Calculated properties

Calculations on sodium oxide (Na2O) in P63/mmc with SevenNet-0 (machine-learned potential) yield a volume of 13.3 Å³ per atom. When Na2O (Fm-3m) is measured, the volume is 14.25 Å³/atom (diffraction).
Calculations on manganese(II) oxide (MnO) in R-3m (-2% uniaxial strain along [11-20]) with DFT-PBEsol yield a mean electron mass of 0.33 electron masses.
Calculations on VWS3Se in P3m1 with PBE+D3(BJ) yield an energy of formation of -0.90 eV per atom.
With DFT (LDA), we obtain for InSbSe2Te in R3m (remark: without LO-TO splitting) a top optical phonon of 189 cm⁻¹.
With AM05, we obtain for Ni3Nb in Pmmn (-1.2% biaxial strain in the (010) plane) a density of states within about 0.2 eV of the Fermi level of 0.664 states/eV per atom.
Calculations on Mg4CaBaAs4 in P2/m with DFT-PBEsol yield a lattice constant a of 7.389 Å, a lattice constant b of 4.407 Å, a lattice constant c of 7.634 Å, a density of 3.837 g/cm³, a mean distance to the nearest neighbour of 2.756 Å and a β of the conventional cell of 90.29 °.
Calculations on a two-dimensional structure of WNbS2Te2 with rVV10 yield a density of states within about 0.2 eV of the Fermi level of 0.685 states/eV per atom.
With AM05, we obtain for Al in Fm-3m (at 8 GPa) a volume of 14.9 Å³ per atom. In the lab, Al (Fm-3m) at ambient pressure shows a volume of 16.41 Å³/atom (diffraction).